Task: estimate the r²SCAN result for NbMo₂ (space group P3̄m1).
Answer: orientationally averaged ρλ figure of merit 7.255 10⁻¹⁶ Ω m², (ρλ)_ab 7.410 10⁻¹⁶ Ω m², ρλ along the c-axis 6.965 10⁻¹⁶ Ω m², ν_VRH 0.321, longitudinal wave velocity of the polycrystalline aggregate 6.180 km/s and transverse acoustic velocity v_T in polycrystalline form 3.176 km/s

Q: What does GGA-PBEsol give for TiRuNiAl (space group P4mm)?
A: The orientationally averaged ρλ figure of merit is 16.84 10⁻¹⁶ Ω m², the (ρλ)_ab is 11.97 10⁻¹⁶ Ω m², the ρλ along the c-axis is 91.04 10⁻¹⁶ Ω m², the ν_VRH is 0.290, the longitudinal wave velocity of the polycrystalline aggregate is 6.663 km/s and the transverse acoustic velocity v_T in polycrystalline form is 3.622 km/s.

Q: What does r²SCAN give for hcp Cd (space group P63/mmc) (remark: doubtful: it relaxed to a cell whose proportions differ from the given one's by over 8%)?
A: The orientationally averaged ρλ figure of merit is 12.58 10⁻¹⁶ Ω m², the (ρλ)_ab is 12.73 10⁻¹⁶ Ω m², the ρλ along the c-axis is 12.29 10⁻¹⁶ Ω m², the ν_VRH is 0.332, the longitudinal wave velocity of the polycrystalline aggregate is 2.926 km/s and the transverse acoustic velocity v_T in polycrystalline form is 1.467 km/s.
Measurements on it find a Poisson's ratio of 0.3 (polycrystal, 295 K), a longitudinal speed of sound of 2780 m/s, or 2.78 km/s (293 K) and a transverse speed of sound of 1.5 km/s (polycrystal, 293 K).

Q: What does GGA-PBEsol give for NbMo₃ (space group P4/mmm)?
A: The orientationally averaged ρλ figure of merit is 7.489 10⁻¹⁶ Ω m², the (ρλ)_ab is 7.443 10⁻¹⁶ Ω m², the ρλ along the c-axis is 7.583 10⁻¹⁶ Ω m², the ν_VRH is 0.310, the longitudinal wave velocity of the polycrystalline aggregate is 6.361 km/s and the transverse acoustic velocity v_T in polycrystalline form is 3.335 km/s.